| formula | symmetry | case | theory | remark | result | lab value |
|---|---|---|---|---|---|---|
| AlGaTeSSe | Pc | strained +3.38% in shear between [100] and [010] | DFT (r2SCAN) | - | average electron effective mass 0.87 m_e | - |
| Ti10ON | P-1 | +2% uniaxial strain along [001], other dimensions held | DFT (LDA) | - | electronic DOS in a window of about ±0.4 eV centered on the Fermi energy 0.944 states/eV per atom | - |
| Mn6C2O | P4_2/mnm | - | CHGNet 0.3.0 (machine-learned potential) | without LO-TO splitting | highest Γ-point phonon frequency 680 1/cm | - |
| TiSn4 | Cmmm | - | HSE06+D3(BJ) | - | electronic DOS in a window of about ±0.4 eV centered on the Fermi energy 0.352 states/eV per atom | - |
| Rh-Ni-Ag-Al compound Rh4NiAgAl6 | C2/m | - | vdW-DF-cx | doubtful: it includes the strain energy of another functional's geometry | formation energy -0.78 eV/atom | - |
| NbWMoTe6 | P3m1 | - | rVV10 | - | B0 40 GPa | - |
| GdWO4 | Cmmm | - | MACE-MPA-0 (machine-learned potential) | without LO-TO splitting | highest Γ-point phonon frequency 769 1/cm | - |
| Y3C | R-3m | at 1 GPa | DFT-PBEsol | - | computed energy gap 0.00 eV | - |
| Y3Cu4Ge4 | Immm | +1.5% uniaxial strain along [001] | DFT-PBEsol | - | volume per atom 17.2 Å3/atom | - |
| C6HF2N3O6 | C2 | - | DFT (LDA) | doubtful | average electron effective mass 7.15 m_e | - |
| Sc-Cr compound ScCr5 | C2/m | - | DFT (r2SCAN) | - | formation energy 0.48 eV/atom | - |
| cubic BaSi2 | - | ε_biax = -1.5% in the (001) plane | DFT-PBEsol | - | volume per atom 24.3 Å3/atom | unstrained BaSi2 (P-3m1): volume = 25.20 Å³/atom (diffraction) |
| CeNF | R-3m | - | DFT (r2SCAN) | - | θD from the mean sound velocity 420.6 K | - |
| AlGeTaO6 | P42nm | +3% uniaxial strain along [001] | r²SCAN0 | - | computed energy gap 4.68 eV | - |
| V2Pt2Se5Te3 | P3m1 | - | optB88-vdW | - | magnetic moment per atom 0.21 μB per atom | - |
| Ni-Zn compound Ni8Zn | I4/mmm | - | DFT (r2SCAN) | - | volume per atom 10.7 Å3/atom | - |